r2SCAN run on TlAlO2 (space group Fd-3m, no. 227) (remark: without LO-TO splitting) finished: top zone-centre optical mode = 964 cm^-1
r2SCAN run on Li2HfN2 (space group P-3m1, no. 164) (remark: without LO-TO splitting) finished: top zone-centre optical mode = 657 cm^-1
r2SCAN run on CaSO4 (space group P6222) (remark: without LO-TO splitting) finished: top zone-centre optical mode = 1172 cm^-1; vs experiment: CaSO4 (Cmcm): highest zone-centre phonon 1160 cm⁻¹ (Raman)
HSE06 run on BaPb2F6 (space group Immm, no. 71) (remark: without LO-TO splitting) finished: top zone-centre optical mode = 311 cm^-1
r2SCAN run on RbBi2F7 (space group Pmmn, no. 59) (remark: without LO-TO splitting) finished: top zone-centre optical mode = 439 cm^-1
r2SCAN run on Rb4Nb3SbO12 (space group R-3m, no. 166) (remark: without LO-TO splitting) finished: top zone-centre optical mode = 825 cm^-1
r2SCAN+rVV10 run on NaGaCl4 (space group I-4, no. 82) (remark: without LO-TO splitting) finished: top zone-centre optical mode = 371 cm^-1
r2SCAN+rVV10 run on BiSI (space group Pmmn) (remark: without LO-TO splitting) finished: top zone-centre optical mode = 214 cm^-1; vs experiment: BiSI (Pnma): highest zone-centre phonon 284 cm⁻¹ (film, Raman)
r2SCAN+rVV10 run on K2Na(BF4)3 (space group P2_12_12_1, no. 19) (remark: without LO-TO splitting) finished: top zone-centre optical mode = 1151 cm^-1
r2SCAN run on KHCO2 (space group Cmcm, no. 63) (remark: without LO-TO splitting) finished: top zone-centre optical mode = 2928 cm^-1
r2SCAN run on GaBr2O4(ClO2) (space group P2_1, no. 4) (remark: without LO-TO splitting) finished: top zone-centre optical mode = 848 cm^-1
r2SCAN run on cubic BaZrO3 (remark: without LO-TO splitting) finished: top zone-centre optical mode = 495 cm^-1; vs experiment: highest zone-centre phonon 516 cm⁻¹ (cubic perovskite, single crystal, infrared reflectivity with Kramers-Kronig analysis)
r2SCAN+rVV10 run on K2TeSe2 (space group Cmc2_1, no. 36) (remark: without LO-TO splitting) finished: top zone-centre optical mode = 214 cm^-1
r2SCAN run on BaO (space group P6_3/mmc, no. 194) (remark: without LO-TO splitting) finished: top zone-centre optical mode = 421 cm^-1; vs experiment: BaO (Fm-3m): highest zone-centre phonon 146 cm⁻¹ (infrared TO mode)
r2SCAN run on Ca4Ga3Al3O12Te (space group P-43n, no. 218) (remark: without LO-TO splitting) finished: top zone-centre optical mode = 888 cm^-1
r2SCAN run on BaBr2O4 (space group C2/m, no. 12) (remark: without LO-TO splitting) finished: top zone-centre optical mode = 718 cm^-1
r2SCAN+rVV10 run on Na2CuP (space group Cmcm, no. 63) (remark: without LO-TO splitting) finished: top zone-centre optical mode = 378 cm^-1
PBEsol run on Na3Al(PO4)2 (space group R3, no. 146) (remark: without LO-TO splitting) finished: top zone-centre optical mode = 1206 cm^-1
r2SCAN run on CdHSI (space group Pmn2_1, no. 31) (remark: without LO-TO splitting) finished: top zone-centre optical mode = 2583 cm^-1
r2SCAN+rVV10 run on Tl2I3Br (space group P4/nmm, no. 129) (remark: without LO-TO splitting) finished: top zone-centre optical mode = 171 cm^-1
r2SCAN+rVV10 run on KLiBe2F6 (space group P1, no. 1) (remark: without LO-TO splitting) finished: top zone-centre optical mode = 944 cm^-1
r2SCAN run on κ-Ga2O3 (space group Pna2_1, no. 33) (remark: without LO-TO splitting) finished: top zone-centre optical mode = 776 cm^-1; vs experiment: Ga2O3 (orthorhombic kappa (epsilon), Pna21): highest zone-centre phonon 782.3 cm⁻¹ (film, 293 K, polarized micro-Raman)
r2SCAN+rVV10 run on SrMg2Cl6 (space group P-31m, no. 162) (remark: without LO-TO splitting) finished: top zone-centre optical mode = 308 cm^-1
r2SCAN run on La2MgO4 (space group Cmce, no. 64) (remark: without LO-TO splitting) finished: top zone-centre optical mode = 674 cm^-1